DFT results

## Co1 Rh4 Ti5 [P4/mmm, No. 123]
DFT-r2SCAN results
volume: 14.5 Å³ per atom

## Mg2 Ni3 Rh1 [R3̄m, No. 166]
DFT-r2SCAN results
volume: 13.5 Å³ per atom

## ScRu2In [Cm]
DFT-r2SCAN results
volume: 16.6 Å³ per atom

## Ir1 Ti4 Zn1 [C2/m, No. 12]
DFT-r2SCAN results
volume: 15.7 Å³ per atom

## Ca2 N2 Rh1 [C2/m, No. 12]
DFT-r2SCAN results
volume: 15.8 Å³ per atom

## RbGaGeS4 [P21]
r²SCAN+rVV10 results
volume: 26.9 Å³ per atom

## C₁₈H₂₆Lu₂N₂O₂₀ [P1̄, No. 2]
r²SCAN+rVV10 results
volume: 9.6 Å³ per atom

## Ge2 Ni1 Ti1 [P4/nmm, No. 129]
DFT-r2SCAN results
volume: 14.5 Å³ per atom

## Br4 I2 Rb2 U1 [C2/m, No. 12]
r²SCAN+U results
volume: 41.4 Å³ per atom

## Br1 Cl1 H1 Sc1 [P6̄m2, No. 187]
r²SCAN+rVV10 results
volume: 18.0 Å³ per atom

## Fe2 O3 Pr2 S2 [I4/mmm, No. 139]
DFT-r2SCAN results
volume: 16.0 Å³ per atom

## Au1 Ir1 Mg2 [Fm3̄m, No. 225]
DFT-r2SCAN results
volume: 15.8 Å³ per atom

## Cs3 Mn2 O4 [P2₁/c, No. 14]
r²SCAN+U results
volume: 21.6 Å³ per atom
expt.: volume 21.61 Å³/atom (298 K, diffraction)

## H3 O16 P4 W2 [P1, No. 1]
r²SCAN+U results
volume: 11.5 Å³ per atom

## C₄H₁₂CuN₈ [P1̄, No. 2]
r²SCAN+rVV10 results
volume: 8.7 Å³ per atom
expt.: volume 9.36 Å³/atom (293 K, diffraction)

## Mn1 Pd5 Pt6 [Immm, No. 71]
DFT-r2SCAN results
volume: 15.0 Å³ per atom

## Fe1 Ni4 [I4/m, No. 87]
DFT-r2SCAN results
volume: 10.8 Å³ per atom

## At1 Fr2 Na1 [P4/mmm, No. 123]
r²SCAN+rVV10 results
volume: 61.7 Å³ per atom

## Cu1 Ge3 La1 Sr1 [Fmmm, No. 69]
DFT-r2SCAN results
volume: 23.1 Å³ per atom

## Al2Te5 [I4/m]
r²SCAN+rVV10 results
volume: 31.8 Å³ per atom

## Cl6 In2 Np1 [P4₂/mnm, No. 136]
r²SCAN+rVV10 results
volume: 34.7 Å³ per atom

## Br8 K1 Pu2 Tl1 [P2/m, No. 10]
r²SCAN+U results
volume: 39.3 Å³ per atom

## Ge2 Li1 Pr1 [Pnma, No. 62]
DFT-r2SCAN results
volume: 21.0 Å³ per atom
expt.: volume 20.54 Å³/atom (200 K, diffraction)

## Cl6 Ga1 In1 Tl2 [R3̄, No. 148]
r²SCAN+rVV10 results
volume: 28.4 Å³ per atom

## Co2 Ge2 U1 [C2/m, No. 12]
DFT-r2SCAN results
volume: 15.7 Å³ per atom
expt.: Co2 Ge2 U1 (I4/mmm): volume 15.81 Å³/atom (diffraction)

## Cu1 Na1 S2 [Pnnm, No. 58]
DFT-r2SCAN results
volume: 19.7 Å³ per atom

## Mg1 Sc1 Zr1 [I4mm, No. 107]
DFT-r2SCAN results
volume: 23.5 Å³ per atom

## La7 Y1 [Fm3̄m, No. 225]
DFT-r2SCAN results
volume: 36.6 Å³ per atom

## Ba2Pt2InSn3 [Cm]
DFT-r2SCAN results
volume: 27.5 Å³ per atom

## Ba1 La1 Pt10 [Pmmm, No. 47]
DFT-r2SCAN results
volume: 19.0 Å³ per atom

## Ge1 N2 P1 Ti4 [P6̄m2, No. 187]
DFT-r2SCAN results
volume: 12.5 Å³ per atom

## Ba4Ir [Cmmm]
r²SCAN+rVV10 results
volume: 51.3 Å³ per atom